Calculated properties

| crystal | space group | system | observed | method | V/N [Å³/atom] |
|---|---|---|---|---|---|
| magnesium vanadium gallium oxide MgVGaO₄ | Imma | - | - | DFT-PBEsol | 10 |
| Mg-Hf-Rh-Zn compound MgHfRh₄Zn₂ | P4/mmm | P4/mmm ordering, 67% unlike pairs | - | MACE-MPA-0 (machine-learned potential) | 15 |
| C₄H₈N₁₀O₈ | P-1 | -3% (001) biaxial strain | unstrained C4H8N10O8 (P-1): volume = 9.79 Å³/atom (296 K, diffraction) | r2SCAN+D3(BJ) | 9 |
| MgZnSe2 | P3m1 | - | - | PET-MAD-S 1.6 (machine-learned potential) | 25 |
| Mn-Fe compound MnFe₅ | Amm2 | - | - | DFT-PBEsol | 10 |
| CsCl-type quicklime | - | at 2 gigapascals | CaO (Fm-3m) at ambient pressure: volume = 13.97 Å³/atom (293 K, diffraction) | AM05 | 12 |
| WAu5 | P-62m | - | - | DFT (r2SCAN) | 17 |
| B₂Al₂P₃Sb | Cm | - | - | DFT-PBEsol | 17 |
| scandium gallium aluminum nitride Sc₃GaAl₃N₇ | R3m | uniaxial [1-100] strain of -1% | - | PET-MAD-S 1.6 (machine-learned potential) | 10 |
| potassium indium bromide K₃In₂Br₅ | I4/mmm | - | - | MACE-MPA-0 (machine-learned potential) | 38 |
| Pd-Au-Cu-Sn compound Pd₄AuCuSn₂ | Pmmm | -3% (001) biaxial strain | - | DFT-PBEsol | 16 |
| NaAg₃C₄N₄S₄ | P1 | - | - | PET-OMAD-S (machine-learned potential) | 18 |